Computed values

As measured, CsPb2Br5 (I4/mcm) has a bulk modulus of 11.5 GPa (tetragonal layered, high-pressure diffraction). LAK, Reuss's bound, as under hydrostatic pressure gives tetragonal CsPb₂Br₅ a bulk elastic modulus of 15 GPa.
Measurements on Cs3Sb2I9 (P-3m1) find a volume of 46.04 Å³/atom (diffraction). HSE06 hybrid DFT gives 2D layered perovskite Cs₃Sb₂I₉ a volume of 48.5 Å³/atom.
B3LYP predicts that epsilon-FeSi [P213] has a spin moment per Fe atom of 1.84 μ_B.
r2SCANh gives GdCd₄O(BO₃)₃ [Cm] a calculated Eg of 3.51 eV.
r2SCAN+D4 predicts that Cr₂GeC MAX phase has a formation enthalpy of -0.07 eV atom⁻¹.
In experiments on ScPt3 (Pm-3m), the volume is 15.50 Å³/atom (diffraction). BEEF-vdW gives L12 ScPt3 [Pm-3m] a volume of 16.3 Å³/atom.
When CsAuCl3 (I4/mmm) is measured, a = 7.495, c = 10.88 Å (tetragonal distorted perovskite, powder X-ray diffraction). PBE+D3 predicts that tetragonal CsAuCl3 perovskite [I4/mmm] has a cell length a of 7.427 Å and a cell length c of 10.955 Å.
Experiment gives Nd2CuO4 (I4/mmm) a highest zone-centre phonon of 511 cm⁻¹ (tetragonal T' structure, single crystal, infrared reflectivity). vdW-DF2 predicts that T′-Nd₂CuO₄ (remark: without LO-TO splitting) has a top zone-centre optical mode of 475 cm-1.
Experiment gives Tl6SI4 (P4/mnc) a band gap of 2.1 eV. r2SCANh gives Tl₆SI₄ [P4/mnc] (on the r2SCAN+rVV10 structure) a calculated smallest direct gap of 2.22 eV.
revPBE gives CaMn₂O₄ marokite a longitudinal sound speed of 5.41 km/s, a transverse sound velocity vt of 3.41 km/s and a T_Debye of 474 K.
DFT (PBEsol) gives K₆Yb₃P₅S₂₀ [C2/c] a volume of 27.8 Å³/atom.
PBE0 predicts that B20 RuGe [P213] has a formation enthalpy of -0.50 eV atom⁻¹.